Calculated properties

We ran PET-MAD-S 1.6 (machine-learned potential) on MoW2N3 in P-62c (+2% biaxial strain in the (11-20) plane) (remark: doubtful) and found that its E_strained − E_unstrained is 14.40 meV/atom and its direction-averaged in-plane stress σip (positive for tension) is 11.51 GPa.
We ran PW91 on delafossite CuInO2 in R-3m (+2.25% biaxial strain in the (0001) plane) and found that its volume per atom is 14.9 Å³ per atom. Experiment gives unstrained CuInO2 (R-3m) a volume of 13.60 Å³/atom (diffraction).
When rhombohedral Mo4TiN5 in R-3m (fixed Zr4TiN5 cell) is calculated with PBEsol, the ⟨dNN⟩ is 2.197 angstrom and the mean bond length between the Mo site and its 6 nearest neighbours is 2.256 angstrom.
When Hf in P6/mmm is calculated with PBE, the DOS within ~0.2 eV of EF is 0.852 states/eV per atom, the G_Hill is 61.17 GPa, the Hill Young's modulus EH is 154.5 GPa, the energy relative to hcp is 44.37 meV/atom, the νH is 0.263 and the longitudinal sound velocity vl (polycrystalline) is 3.778 km s⁻¹. Experimentally, Hf (P63/mmc) has a shear modulus of 55.8 GPa (polycrystal, 293 K), a Poisson's ratio of 0.26 (293 K) and a longitudinal speed of sound of 3840 m/s (polycrystal). Experimentally, Hf (hexagonal, P63/mmc) has a Young's modulus of 138 GPa (298 K).
When orthorhombic Nb2MnNi6As4 in Pmn21 is calculated with PBE, the net magnetization is 0.00 μB/atom.
When monoclinic CsRbGa6 in Cm ([010]–[100] shear strain: +5.4%) is calculated with PBEsol, the theoretical smallest direct gap is 0.428 eV.
We ran SCAN on monoclinic InGa3N4 in Pm (uniaxial strain ε = -2% along [010]) and found that its volume per atom is 12.2 Å³ per atom.
We ran HSE03 on orthorhombic Pb2TiHfO6 in Amm2 (under 1.5 GPa) and found that its theoretical electronic band gap is 3.15 eV.
We ran PET-MAD-S 1.6 (machine-learned potential) on hexagonal YRu3Si2 in P6/mmm (under biaxial strain of -3% in the (10-10) plane) and found that its E_strained − E_unstrained is 30.36 meV/atom and its direction-averaged in-plane stress σip (positive for tension) is -9.875 GPa.
We ran PET-OMat-S (machine-learned potential) on hexagonal MnS in P63/mmc (uniaxial strain ε = -1.6% along [11-20]) and found that its volume per atom is 14.9 Å³ per atom. When unstrained MnS (F-43m) is measured, the volume is 21.95 Å³/atom (diffraction).
When trigonal WMoSe2Te2 in P3m1 ([11-20]–[0001] shear strain: +6.75%) is calculated with GW (G0W0 from PBE), the theoretical electronic band gap is 0.91 eV.
When monoclinic PtPdNi2Si4 in Pm (under biaxial strain of +2% in the (100) plane) is calculated with PBE, the volume per atom is 14.0 Å³ per atom.
When a nanosheet of BiScS3 is calculated with HSEsol, the CBM depth below vacuum is 4.22 eV.
When tetragonal Tl2Al in I4/mmm is calculated with PBE, the DOS within ~0.2 eV of EF is 0.381 states/eV per atom.
When a sheet of GeSb2SeTe3 (+2.4% uniaxial strain in its plane, at right angles to a shortest lattice vector) is calculated with PBEsol, the ⟨dNN⟩ is 2.896 angstrom, the thickness between the outermost atoms is 10.75 angstrom, the minimum first-shell distance around Se is 2.635 angstrom, the largest Se–ligand distance in the first coordination shell is 2.700 angstrom and the in-plane strain perpendicular to the loading direction is -0.635 %.
When hexagonal GaNbC2 in P63mc is calculated with MACE-MPA-0 (machine-learned potential) (remark: doubtful: it relaxed to a cell whose proportions differ from the given one's by over 8%), the volume per atom is 12.9 Å³ per atom.
When trigonal Ge2SiC3 in P3m1 is calculated with rev-vdW-DF2, the volume per atom is 12.3 Å³ per atom.
We ran PBE on GeSi2O6 in C222 (+1.6% biaxial strain in the (001) plane) and found that its direction-averaged in-plane stress σip (positive for tension) is 1.534 GPa.
We ran PBEsol on rhombohedral HfSiC2 in R3m and found that its lattice parameter a is 3.279 angstrom, its lattice parameter c is 16.69 angstrom, its density is 7.392 g/cm³ and its ⟨dNN⟩ is 1.963 angstrom.
When rhombohedral ZrNb3C4 in R-3m (under biaxial strain of -1% in the (0001) plane) is calculated with optB88-vdW, the DOS within ~0.2 eV of EF is 0.316 states/eV per atom.
When rhombohedral CdZrN2 in R-3m is calculated with PBE, the volume per atom is 13.1 Å³ per atom.
We ran PBE on rhombohedral InAlP2 in R3m (+2% biaxial strain parallel to (0001), zero out-of-plane strain) and found that its theoretical smallest direct gap is 1.050 eV. In the lab, Al0.5In0.5P (alloy, F-43m) shows a smallest direct gap of 2.61 eV (film, 6e+17 carriers per cm³, p-type cladding layer in laser structure, photoreflectance).
We ran HSEsol on orthorhombic Mn2AlO4 in Imma and found that its net magnetization is 0.07 μB/atom.
When Cs4V2S5 in Cm (-0.8% biaxial strain in the (010) plane) is calculated with PBEsol, the largest V–ligand distance in the first coordination shell is 2.176 angstrom and the perpendicular strain ε⊥ along the (010) normal is 0.499 %.
We ran PBE on tetragonal TiHfCN in P4/mmm and found that its ΔEf is -1.45 eV per atom.
We ran BLYP+D3(BJ) on Ga4Se3S in R3m and found that its electron effective mass m* is 0.10 m₀.
We ran PET-OMAD-S (machine-learned potential) on MgZnSi2O6 in R3 (-1.2% uniaxial strain along [11-20]) and found that its volume per atom is 8.9 Å³ per atom.
When Cd2ZnF6 in Immm is calculated with PBE (remark: doubtful), the harmonic mean of the directional hole effective masses is 3.176 m₀.
When tetragonal K5Co2FeO6 in I-42d is calculated with PBE+U, the volume per atom is 18.4 Å³ per atom.
We ran MACE-MPA-0 (machine-learned potential) on monoclinic Pb2Ge3C5 in C2 and found that its lowest optical phonon frequency at Γ (imaginary shown as negative) is 86.25 1/cm.
When Li5PS4Cl2 in Amm2 (+0.75% uniaxial strain along [010]) is calculated with r2SCAN, the electron effective mass m* is 1.18 m₀.
When tetragonal Ba3Ca3AlBiO2 in P-4m2 is calculated with SevenNet-0 (machine-learned potential), the ΔEf is -1.39 eV per atom.